Simulation summary

According to PET-OMat-S+D3(BJ) (machine-learned potential), Li1 Sc1 Se2 in R3m has a V/N of 25.3 A^3/atom.
At the PBEsol level, fcc titanium shows a V/N of 16.7 A^3/atom. Experimentally, Ti (P63/mmc) has a volume of 17.66 Å³/atom (diffraction).
At the PBE level, Ge1 O8 Si1 Ta1 Y1 in I-4m2 shows a V/N of 11.8 A^3/atom.
According to PET-OMat-S (machine-learned potential), Fe5Pt3Ni4 in Pm has a V/N of 12.6 A^3/atom.
At the r2SCAN level, HfZr3N4 in Pm-3m shows a V/N of 11.9 A^3/atom.
According to PET-OMat-S (machine-learned potential), Al4 Ta1 Ti1 in Amm2 has a V/N of 16.0 A^3/atom.
According to MACE-MPA-0 (machine-learned potential), Ge2 Ni2 Y1 in I4/mmm has a V/N of 16.2 A^3/atom.
At the SevenNet-l3i5+D3(BJ) (machine-learned potential) level, ScAlO3 (scandium orthoaluminate) in C2/m shows a V/N of 11.3 A^3/atom. Measurements on ScAlO3 (Pnma) find a volume of 9.30 Å³/atom (293 K, diffraction).
At the SCAN level, vacancy-ordered double perovskite rubidium hexabromotellurate(IV) shows a V/N of 35.1 A^3/atom.
At the rev-vdW-DF2 level, Mo4 S2 Se3 Te3 in Pm shows a V/N of 21.8 A^3/atom.
According to MACE-MPA-0 (machine-learned potential), Ir1 Ni1 Si2 Ti2 in Pmn21 has a V/N of 14.1 A^3/atom.
At the PET-OMat-S (machine-learned potential) level, Al1 As3 Ga1 In1 in Imm2 shows a V/N of 25.5 A^3/atom.
According to SevenNet-l3i5 (machine-learned potential), K2NiF4-type barium orthoplumbate has a V/N of 18.5 A^3/atom. As measured, it has a volume of 17.44 Å³/atom (diffraction).
According to PBEsol, Al1 In1 N2 in P3m1 has a V/N of 12.9 A^3/atom.
According to CHGNet 0.3.0 (machine-learned potential), Ge1 S1 Sn1 Te1 in R3m has a V/N of 26.5 A^3/atom.
According to PBE, Ag1 Co3 Cu2 Sn2 in Pmm2 (remark: doubtful) has a V/N of 14.8 A^3/atom.
According to MACE-MPA-0 (machine-learned potential), Na2RuO3 in C2/m has a V/N of 11.7 A^3/atom. As measured, Na2RuO3 (C2/c) has a volume of 11.30 Å³/atom (diffraction).
According to PBE, Al2 As1 Sb1 in P-4m2 has a V/N of 26.7 A^3/atom.
At the PET-OMat-S (machine-learned potential) level, Co1 Pd2 Ru1 Si8 in R-3m shows a V/N of 15.0 A^3/atom.
According to r2SCAN, Mg1 O8 Sn1 Zn6 in Cm has a V/N of 12.6 A^3/atom.
According to AM05, BSb (boron antimonide) in F-43m has a V/N of 17.9 A^3/atom.
According to MACE-MPA-0+D3(BJ) (machine-learned potential), YCoO3 (yttrium orthocobaltite) in R-3c has a V/N of 10.7 A^3/atom.
At the PBE level, O1 S1 Zn2 in P3m1 shows a V/N of 16.2 A^3/atom.
According to PBEsol, α-copper indium selenide has a V/N of 24.1 A^3/atom. As measured, it has a volume of 24.29 Å³/atom (diffraction).
According to r2SCAN+rVV10, C1 Si1 Sn1 in P3m1 has a V/N of 17.3 A^3/atom.
At the r2SCAN level, wurtzite GaAs in P63mc shows a V/N of 22.7 A^3/atom. In the lab, GaAs (F-43m) shows a volume of 22.59 Å³/atom (diffraction).
According to r2SCAN, LuNbO4 (lutetium orthoniobate) in Cmmm has a V/N of 12.8 A^3/atom.
According to LDA, cubic boron monoarsenide in F-43m has a V/N of 13.3 A^3/atom. As measured, it has a volume of 13.63 Å³/atom (diffraction).
According to PBEsol, Mg3CdHgSSe4 in Pm has a V/N of 26.4 A^3/atom.
At the CHGNet 0.3.0 (machine-learned potential) level, Fe4 Ge1 O8 Si1 in F-43m shows a V/N of 10.8 A^3/atom.
At the r2SCAN level, Cd2 S4 Se1 Zn3 in Cm shows a V/N of 22.4 A^3/atom.
According to r2SCAN, Li2CaSiO4 (lithium calcium orthosilicate) in I-42m has a V/N of 10.2 A^3/atom. As measured, it has a volume of 10.33 Å³/atom (diffraction).